Compound	Space group	System	experiment	Theory	Remark	Result
B2Al3As4Sb	No. 44	-	-	DFT (r2SCAN)	-	calculated bandgap 0.33 eV
Bi2Au2AgK2Fr	No. 12	-	-	PET-MAD-S 1.6+D3(BJ) (machine-learned potential)	-	heat of formation -0.39 eV/atom
ScOBr	No. 12	-	ScOBr (Pmmn): volume = 20.36 Å³/atom (293 K, diffraction)	DFT (LDA)	-	volume per atom 18.6 Å³ per atom
Al7MgCaSr	No. 115	pressurized to 4 GPa	-	DFT-PBEsol	-	density of states within about 0.4 eV of the Fermi energy 0.270 states/eV per atom
K2Sb2SSe3	P1	at 4 GPa	-	hybrid DFT (HSE06)	-	calculated bandgap 1.51 eV
calcium-ferrite-type CaGa2O4	Pnma	-	CaGa2O4 (P21/c): volume = 13.29 Å³/atom (diffraction)	DFT-PBEsol	-	volume per atom 10.3 Å³ per atom
In2Ta2C	No. 166	-	-	hybrid DFT (HSE06)	doubtful: it includes the strain energy of another functional's geometry	heat of formation -0.41 eV/atom
SnZr2S2Se4	No. 156	-	-	vdW-DF2	-	CBM effective mass 0.48 m_0
Ir3Cr	No. 221	-	-	WC	-	density of states within about 0.2 eV of the Fermi energy 0.719 states/eV per atom; average vF 5.591 10⁵ m/s; degree of spin polarisation around EF 40.79 %; maximum site-projected spin moment 1.546 Bohr magnetons
AlMg2Si2	No. 71	-	-	DFT (r2SCAN)	-	a-axis length 3.957 angstrom; cell parameter along the b axis 5.546 angstrom; cell parameter along the c axis 8.178 angstrom; crystal density 2.438 g/cm^3; average nearest-neighbor distance 2.575 angstrom; shortest Al–X distance (X in the first shell) 2.551 angstrom
Zn2Zr3O8	C2/m	-	-	DFT (r2SCAN)	-	crystal density 5.306 g/cm^3; average nearest-neighbor distance 2.043 angstrom; a-axis length 9.751 angstrom; cell parameter along the b axis 6.281 angstrom; cell parameter along the c axis 5.513 angstrom; β (conventional cell) 99.28 deg
Si3As4	No. 215	-	-	GW (G0W0 from PBE)	-	calculated lowest direct band-gap energy E_dir 0.891 eV